Calculated properties

Crystal  Symmetry  Case  Functional  Remark  Result  experiment
BaSrLa2I10  C2  -  AM05  doubtful: the cell and its end members may not have kept one structure  BaLaI5–SrLaI5 mixing energy (C2/c endmembers as reference) 0.810 meV atom⁻¹  -
Si  P21/m  at p = 8 GPa  DFT-r2SCAN  -  calculated VBM–CBM gap 0.34 eV  Si (diamond cubic, Fd-3m) at ambient pressure: band gap = 1.17 eV (0 K, literature experimental gap versus temperature)
InGaO3  Cmc21  under uniaxial strain of +1.5% in the [100] direction  HSE06+D3(BJ)  -  calculated lowest direct band-gap energy E_dir 3.419 eV; ΔE vs. the undeformed cell 1.738 meV atom⁻¹; axial stress under uniaxial loading (tensile positive) 2.997 GPa  unstrained InGaO3 (β-Ga2O3 type, C2/m): band gap = 3.3 eV (approximate)
L21 YAg2In  -  -  DFT-HSE06  -  N(E) within ~0.2 eV of E_F 0.280 states/eV per atom; mean Fermi velocity ⟨v_F⟩ 8.674 10⁵ m/s  -
NbSn2PtSe8  P2/m  -  r2SCAN+D3(BJ)  -  ⟨d⟩ from the Se site to its 3 NNs 2.643 angstrom  -
Ba2PbSrO4  Cmmm  -  MACE-MPA-0 (machine-learned potential)  -  G_VRH 38.71 GPa; aggregate Young's modulus Y (VRH) 98.98 GPa; Γ-point frequency of the computational cell's topmost phonon branch 390.2 cm^-1; Poisson's ratio (Hill) 0.279; aggregate compressional wave velocity V_P 4.381 km s⁻¹; transverse wave speed c_T in a polycrystalline solid 2.428 km s⁻¹  -
Na3TlI4  Cmmm  -  DFT-r2SCAN  -  lattice parameter a 9.450 angstrom; b-axis length 13.29 angstrom; lattice constant c 4.663 angstrom; ρ 4.428 g/cm3; average nearest-neighbor distance 3.261 angstrom; mean interatomic distance between sodium and its 6 nearest neighbouring atoms 3.283 angstrom  -
ordered CGe3.5Si1.5  P3m1  -  vdW-DF3-opt2  -  N(E) within ~0.4 eV of E_F 0.148 states/eV per atom  -
FrPdH  Cmcm  -  DFT-r2SCAN  -  lattice parameter a 6.252 angstrom; b-axis length 9.610 angstrom; lattice constant c 5.520 angstrom; ρ 6.619 g/cm3; average nearest-neighbor distance 2.216 angstrom  -
MoP2  Cmc21  under uniaxial strain of -1% in the [100] direction  DFT-r2SCAN  -  volume 14.7 A^3/atom  -
TlBiS2  R-3m  at 1 GPa  DFT-r2SCAN  -  volume 26.7 A^3/atom  TlBiS2 (R-3m) at ambient pressure: volume = 26.59 Å³/atom (295 K, diffraction)
HfZrPtS6  P3m1  -  HSEsol  -  calculated lowest direct band-gap energy E_dir 1.922 eV  -
InVO4  I41/a  at the lattice parameters of ScVO4  r2SCAN+D3(BJ)  -  total (electronic + ionic) dielectric constant 18.7  -
LuSbO4  I41/a  -  DFT-PBEsol  -  E_form -2.37 eV/atom  -
IrGe  P63/mmc  -  DFT-r2SCAN  -  ρ 13.57 g/cm3; average nearest-neighbor distance 2.535 angstrom; lattice parameter a 3.689 angstrom; lattice constant c 5.499 angstrom; ⟨d⟩ from the Ge site to its 6 NNs 2.535 angstrom  -
MgZrIrCo  F-43m  +1.5% biaxial strain in the (110) plane  HSE12  -  N(E) within ~0.2 eV of E_F 0.055 states/eV per atom; ΔE vs. the undeformed cell 7.626 meV atom⁻¹; average in-plane stress (tensile positive) 5.154 GPa  -